Computed values

When Si2GeSn (#160) (+1% uniaxial strain parallel to [0001]) is calculated with WC, the calculated E_gap is 0.00 eV. When SnGe (#156) (+2% equibiaxial strain in (0001)) is calculated with DFT-r2SCAN, the calculated E_gap is 0.00 eV. When Sn2GeSi (#115) (P = 1.5 GPa) is calculated with r2SCAN+SOC, the calculated E_gap is 0.24 eV. We ran DFT-PBE on Hf6CoBi2 (#189) (+1.5% equibiaxial strain in (0001)) and found that its calculated E_gap is 0.00 eV. We ran DFT-PBEsol on a two-dimensional crystal of Sc2Se2Te (at the lattice parameters of Ga2Se2Te) and found that its calculated E_gap is 0.29 eV. We ran DFT-PBE on Si2N2O (#36) (+2.4% uniaxial strain parallel to [100]) and found that its calculated E_gap is 4.93 eV. When MgHgSe2 (#156) is calculated with GW (G0W0@PBE), the calculated E_gap is 0.82 eV. We ran GW (G0W0@PBEsol) on In2GaP3 (#44) (-0.75% uniaxial strain parallel to [100]) and found that its calculated E_gap is 1.66 eV. When layered hexagonal ScN is calculated with DFT (LDA), the calculated E_gap is 0.33 eV. In experiments on ScN (rock salt, Fm-3m), the band gap is 1.2 eV (ARPES). When Sn4S2SeTe (#12) (+0.5% equibiaxial strain in (100)) is calculated with optB88-vdW, the calculated E_gap is 0.00 eV. We ran DFT-PBEsol on LiNbO3 (#12) (-1.6% uniaxial strain parallel to [010]) and found that its calculated E_gap is 3.63 eV. As measured, LiNbO3 (R3c) has an optical gap of 3.72 eV (single crystal, undoped). We ran DFT-PBE on FePdB2 (#38) (at the lattice parameters of FeNiB2) and found that its calculated E_gap is 0.00 eV. We ran PBE+D3(BJ) on GaAlAsSb (#156) (-2% equibiaxial strain in (0001)) and found that its calculated E_gap is 0.35 eV. We ran DFT-PBEsol on Tl2BiSbSe4 (#12) and found that its calculated E_gap is 0.00 eV. We ran HSE06@PBE on CdAs2O6 (#162) (+1.5% biaxial strain in (0001), no Poisson relaxation) and found that its calculated E_gap is 3.63 eV. When ZnSiN2 (P3m1) is calculated with HSE06@PBE, the calculated E_gap is 2.23 eV. When In3Al2BN6 (P31m) (+0.5% uniaxial strain along [0001]) is calculated with DFT-PBEsol, the calculated E_gap is 0.73 eV. When Pb2Si3C3Sn2 (#160) (at the lattice parameters of Ge2Si3C3Sn2) is calculated with rev-vdW-DF2, the calculated E_gap is 0.00 eV. We ran DFT-PBE on wurtzite CdTe (#186) (P = 1.5 GPa) and found that its calculated E_gap is 0.73 eV. As measured, CdTe (P63mc) has a band gap of 1.47 eV (film, UV-Vis absorption). We ran HSE06@PBE on AlNbO4 (#115) (P = 6 GPa) and found that its calculated E_gap is 4.31 eV. When rhombohedral LaAlO3 (#167) is calculated with PBE+D3, the calculated E_gap is 4.00 eV. In experiments on LaAlO3 (R-3c), the band gap is 5.6 eV (single crystal, optical measurement). When SiSe2 (#72) (-3.6% uniaxial strain parallel to [001]) is calculated with HSE03, the calculated E_gap is 2.09 eV. Experiment gives unstrained SiSe2 (phase not stated) a band gap of 2.4 eV. We ran HSE06@PBE on a sheet of Al2SeS and found that its calculated E_gap is 2.87 eV. We ran HSE06@PBE on ZnO (P42/mnm) (at 3 GPa) and found that its calculated E_gap is 2.65 eV. In the lab, ZnO (P63mc) at ambient pressure shows a band gap of 3.37 eV (300 K). When Hg6S2SeTe3 (Cm) (+2% biaxial strain in the (001) plane, other dimensions held) is calculated with DFT (LDA), the calculated E_gap is 0.00 eV. We ran SCAN on BiI (#225) and found that its calculated E_gap is 0.00 eV. In the lab, BiI (C2/m) shows a band gap of 0.17 eV (roughly, a direct gap, at 80 K, by angle-resolved photoemission, on a single crystal). We ran DFT-PBE on ZrVTi2Si4 (#25) and found that its calculated E_gap is 0.00 eV. We ran DFT-PBE on BC2N (#25) (-0.75% equibiaxial strain in (100)) and found that its calculated E_gap is 1.71 eV. Experiment gives unstrained BC2N (phase not stated) a band gap of 2.0 eV. When Hg3Zn3S5Se (#156) (-1% equibiaxial strain in (0001)) is calculated with DFT-PBEsol, the calculated E_gap is 0.00 eV. When Hg3Sb (#47) (P = 4 GPa) is calculated with DFT-PBEsol, the calculated E_gap is 0.00 eV. We ran DFT-r2SCAN on NbWTi2O8 (#8) (+1% biaxial strain in (001), no Poisson relaxation) and found that its calculated E_gap is 0.00 eV. When PtAgSnSb (#31) (at the lattice parameters of CoAgSnSb) is calculated with DFT (LDA), the calculated E_gap is 0.00 eV.